DFT results

Experimentally, unstrained C10H10F6IN2P (C2/m) has a volume of 12.51 Å³/atom (240 K, diffraction). We ran PET-OMAD-S+D3(BJ) (machine-learned potential) on C₁₀H₁₀F₆IN₂P (C2/m) ((100) biaxial strain, ε = -1.5%) and found that its volume is 11 Å³/atom.

Experimentally, Ba2ZnBi2 (Ibam) has a volume of 36.96 Å³/atom (200 K, diffraction). We ran PBEsol on Ba₂ZnBi₂ (Ibam) and found that its volume is 37 Å³/atom.

Experiment gives unstrained LaGa2 (P6/mmm) a volume of 23.72 Å³/atom (293 K, diffraction). When LaGa2 (P6/mmm) (+2% uniaxial strain along [1-100]) is calculated with PBEsol, the volume is 23 Å³/atom.

Experimentally, LaAlO3 (Pm-3m) has a volume of 11.11 Å³/atom (diffraction). We ran BLYP on cubic lanthanum aluminum oxide (Pm3̄m) and found that its volume is 11 Å³/atom.